Computed values

Task: estimate the PET-MAD-S 1.6+D3(BJ) (machine-learned potential) result for In4GaAs5 (Imm2).
Answer: enthalpy of formation -0.37 eV/atom

Measurements on MgBr2 (P-3m1) find a formation enthalpy of -524.3 kJ/mol (hexagonal, 298 K).
Task: estimate the PET-OMAD-S+D3(BJ) (machine-learned potential) result for CdI2-type MgBr₂ (#164).
Answer: enthalpy of formation -1.77 eV/atom

Task: estimate the PBE+D3 result for AlGa₃In₂AsP₅ (#1) (remark: doubtful: it includes the strain energy of another functional's geometry).
Answer: enthalpy of formation -0.39 eV/atom

Task: estimate the r²SCAN result for SnRhLa (#189) (remark: doubtful: it includes the strain energy of another functional's geometry).
Answer: enthalpy of formation -0.94 eV/atom

Q: What does PET-MAD-S 1.6 (machine-learned potential) give for Ga₅AlP₃As₃ (#8)?
A: The enthalpy of formation is -0.50 eV/atom.

Task: estimate the PET-OMat-S (machine-learned potential) result for AuK₅Sb₂ (#166).
Answer: enthalpy of formation -0.48 eV/atom

Experiment gives Hg2SO4 (P2/c) a formation enthalpy of -740 kJ/mol (298.15 K, CODATA evaluation of measurements).
Q: What does rev-vdW-DF2 give for Hg₂SO₄ (#13)?
A: The enthalpy of formation is -1.04 eV/atom.

Task: estimate the MACE-MPA-0 (machine-learned potential) result for Ba₄SiGe₃O₁₂ (#1).
Answer: enthalpy of formation -2.61 eV/atom

In experiments on CoSb2 (P21/c), the formation enthalpy is -0.187 eV/atom (298 K).
Q: What does MACE-MPA-0 (machine-learned potential) give for monoclinic CoSb₂ (#14)?
A: The enthalpy of formation is -0.18 eV/atom.

Task: estimate the rev-vdW-DF2 result for a sheet of MoReS2Se2 (Cm) (1 layer).
Answer: enthalpy of formation -0.48 eV/atom

Task: estimate the SevenNet-0 (machine-learned potential) result for SnHfGe₂Si₄O₁₆ (#5).
Answer: enthalpy of formation -2.41 eV/atom

Q: What does GGA-PBE give for NiW₂Fe₂ (#65) (remark: doubtful: it includes the strain energy of another functional's geometry)?
A: The enthalpy of formation is 0.15 eV/atom.

As measured, SiO2 (P42/mnm) has a formation enthalpy of -874.4 kJ/mol (stishovite, 298 K).
Q: What does vdW-DF-cx give for rutile-type SiO₂ (remark: doubtful: it includes the strain energy of another functional's geometry)?
A: The enthalpy of formation is -2.86 eV/atom.

Task: estimate the MACE-MPA-0 (machine-learned potential) result for AlCo₂Fe₃ (#123).
Answer: enthalpy of formation -0.10 eV/atom

Q: What does r²SCAN+D3(BJ) give for Mg2Ag (I4/mmm) (remark: doubtful: it includes the strain energy of another functional's geometry)?
A: The enthalpy of formation is -0.16 eV/atom.

Q: What does MACE-MPA-0 (machine-learned potential) give for Ti₂FeS₄ (#12)?
A: The enthalpy of formation is -1.13 eV/atom.